Computed values

orthorhombic ordered In0.25Ga0.75N [Amm2, orthorhombic] by SevenNet-0 (machine-learned potential) (remark: without LO-TO splitting) → ω_max(Γ) 656 cm-1
tetragonal AlScBi2O6 [P4/mmm, tetragonal] by SevenNet-l3i5 (machine-learned potential) (remark: without LO-TO splitting) → ω_max(Γ) 778 cm-1
hexagonal MgNaP [P6_3mc, hexagonal], (0001)-plane biaxial strain: +2.25%, cell clamped out of plane by LDA (remark: without LO-TO splitting) → ω_max(Γ) 342 cm-1
cubic Zn3V [Pm-3m, cubic], (001) in-plane biaxial strain of -3% by WC (remark: without LO-TO splitting) → ω_max(Γ) 322 cm-1
2H-WSe2 [P6_3/mmc, hexagonal], (0001) in-plane biaxial strain of +2% by PBE+D3(BJ) (remark: without LO-TO splitting) → ω_max(Γ) 300 cm-1 [observed: unstrained WSe2 (P63/mmc): highest zone-centre phonon = 310 cm⁻¹ (resonant Raman scattering)]
orthorhombic Al6Cu5Rh [Pmmm, orthorhombic] by MACE-MPA-0 (machine-learned potential) (remark: without LO-TO splitting) → ω_max(Γ) 333 cm-1
TaMoSe4, sheet, +1.5% uniaxial strain in its plane, at right angles to a shortest lattice vector by PET-MAD-S 1.6 (machine-learned potential) (remark: without LO-TO splitting) → ω_max(Γ) 314 cm-1
monoclinic K2O6IBr [Cm, monoclinic] by PBEsol (remark: without LO-TO splitting) → ω_max(Γ) 783 cm-1
trigonal WZrN2 [P-3m1, trigonal] by PET-OMat-S (machine-learned potential) (remark: without LO-TO splitting) → ω_max(Γ) 761 cm-1
rhombohedral Al2Cu3Ag3 [R-3m, rhombohedral] by PET-OMat-S (machine-learned potential) (remark: without LO-TO splitting) → ω_max(Γ) 237 cm-1
hexagonal InTe [P6_3/mmc, hexagonal] by LDA (remark: without LO-TO splitting) → ω_max(Γ) 214 cm-1
zinc-blende GaAs [F-43m], -2.4% biaxial strain in the (001) plane by GFN1-xTB (tight binding) (remark: without LO-TO splitting) → ω_max(Γ) 223 cm-1 [observed: unstrained GaAs (F-43m): highest zone-centre phonon = 269.1 cm⁻¹ (polycrystal, 295 K, micro-Raman)]
Sc2AlN3 [Immm], +4.5% shear strain between [001] and [100] by PET-OMAD-S (machine-learned potential) (remark: without LO-TO splitting) → ω_max(Γ) 655 cm-1
tetragonal TiH2 by MACE-MPA-0 (machine-learned potential) (remark: doubtful: it relaxed to a cell whose proportions differ from the given one's by over 8%; without LO-TO splitting) → ω_max(Γ) 1270 cm-1
orthorhombic VTi3Si4 [Pmmm, orthorhombic] by MACE-MPA-0 (machine-learned potential) (remark: without LO-TO splitting) → ω_max(Γ) 379 cm-1
monoclinic AlIn4SbPAs5 [Cm, monoclinic] by PET-MAD-S 1.6 (machine-learned potential) (remark: without LO-TO splitting) → ω_max(Γ) 433 cm-1